Simulation summary

Task: estimate the PBE result for FeNi2O4 (Fd-3m) (remark: doubtful).
Answer: atomic volume 9.6 A^3/atom

Q: What does PBE give for the (010) surface of HfZrO4 (P21/m) (5.4 Å film) (remark: doubtful: it includes the strain energy of another functional's geometry)?
A: The specific surface energy is 1.42 J/m².

Task: estimate the PBEsol+D3(BJ) result for the (11-20) facet of S (Pm-3m) (5.3 Å thick).
Answer: electron work function 5.24 eV
In the lab, S (Fddd) shows a work function of 5.4 eV.

Task: estimate the LDA result for strontium at the barium position (Sr_Ba) in ordered BaZr0.5Ti0.5O3 (P4mm) (1 out of 6).
Answer: theoretical largest gap near EF 2.453 eV and theoretical energy gap between occupied and unoccupied states 2.453 eV
In the lab, undoped BaZr0.5Ti0.5O3 (alloy, Pm-3m) shows a band gap of 3.3 eV (diffuse reflectance).

Task: estimate the LDA result for the (111) surface of L12 MnNi3 (Pm-3m) (6.1 Å film).
Answer: electron work function 4.96 eV

Q: What does LDA give for a 2D sheet of ordered SnS0.5Se0.5 (Amm2) (N = 4 layers)?
A: The cleaving energy is 0.45 J/m².

Q: What does PBE give for Al2Mg5 (C2/m)?
A: The Al–neighbour distance averaged over the 10 closest atoms is 2.977 Å.

Q: What does PBEsol give for the (0001) surface of α-quartz SiO2 (P3121) (12.9 Å film)?
A: The ionisation energy is 8.40 eV.
Experiment gives SiO2 (amorphous) an ionisation energy of 9.4 eV.

Task: estimate the AM05 result for indium at the germanium position (In_Ge) in ordered MgGe0.5Si0.5O3 (R3) (1 out of 4) (remark: doubtful).
Answer: total spin moment per cell 0.002 Bohr magnetons and max. atomic spin moment ms 0.000 Bohr magnetons

Task: estimate the PET-OMat-S (machine-learned potential) result for the (10-11) surface of NaHg2 (P6/mmm) (10.7 Å film).
Answer: specific surface energy 0.24 J/m²

Q: What does HSE06 give for arsenic at the tellurium position (As_Te) in a sheet of Sb2Se2Te (doped with 14.3% arsenic)?
A: The electron affinity is 5.77 eV.

Task: estimate the PBE result for Ge2Si (Cmcm).
Answer: atomic volume 22.6 A^3/atom

Task: estimate the LAK result for the (001) facet of orthorhombic Ag2O4S (15.3 Å thick).
Answer: ionisation energy 6.42 eV

Task: estimate the PET-MAD-S 1.6 (machine-learned potential) result for ordered In0.5Ga0.5As0.75Sb0.25 (Pm).
Answer: Voigt–Reuss–Hill shear modulus 29.00 GPa, VRH Young's modulus 73.79 GPa, Hill-averaged Poisson ratio 0.272, Vickers hardness (empirical model) 4.379 GPa, polycrystalline longitudinal sound velocity 4.107 km s⁻¹ and transverse acoustic velocity vT in polycrystalline form 2.298 km s⁻¹

Q: What does HSE06@PBE give for Ag3AsS4 (Pmn21)?
A: The theoretical energy gap is 1.32 eV.

Task: estimate the PBEsol result for a neutral indium-site vacancy (V_In) (site 4 of 4) in ordered InP0.25As0.75 (R3m) (32-atom supercell, referenced to the pure elements) (remark: doubtful).
Answer: defect formation energy 3.14 eV

Q: What does PBE give for a thin film exposing the (11-20) face of Al4C2Si (around 7 Å in thickness, indices relative to the ordered structure's axes, outermost Si exchanged for Ge)?
A: The electron affinity is 3.90 eV.

Task: estimate the r2SCAN+D3(BJ) result for a 2D sheet of LiSbSe2 (P4/nmm) (1 monolayer) (remark: doubtful).
Answer: electron work function 4.49 eV

Q: What does PBE give for Cd6S3Se2Te (Cm)?
A: The electron effective mass is 0.08 m_e.

Task: estimate the TASK result for bromine at the chlorine position (Br_Cl) in ClLi (P3m1) (1 out of 18).
Answer: theoretical largest gap near EF 9.060 eV and theoretical energy gap between occupied and unoccupied states 9.060 eV
Experiment gives undoped ClLi (NaCl structure, Fm-3m) a band gap of 9.3 eV.

Q: What does PBEsol give for theta-Al2O3 (C2/m)?
A: The a is 11.83 Å, the lattice constant b is 2.923 Å, the c-axis lattice parameter is 5.641 Å, the calculated density is 3.580 g cm⁻³, the mean nearest-neighbour (NN) spacing is 1.794 Å and the lattice parameter β (conventional cell) is 104.1 deg.
Experiment gives it a = 11.854, b = 2.904, c = 5.622 Å (neutron powder diffraction, on the paper's own axes) and a density of 3600 kg/m³ (θ, approximate value).

Q: What does LDA give for a neutral Y-on-Nb antisite in YNbB4 (Pmmm) (24-atom cell, from the pure elements) (remark: doubtful: it includes the strain energy of another functional's geometry)?
A: The defect formation energy is 0.55 eV.

Task: estimate the optB88-vdW result for a 2D sheet of PtS2 (P-3m1) (N = 2 layers).
Answer: cleaving energy 0.53 J/m²

Task: estimate the r²SCAN result for the (100) surface of D023 HfAl3 (I4/mmm) (7.9 Å film).
Answer: near-Fermi-level density of states (DOS, window half-width ≈ 0.2 eV) 0.463 states/eV per atom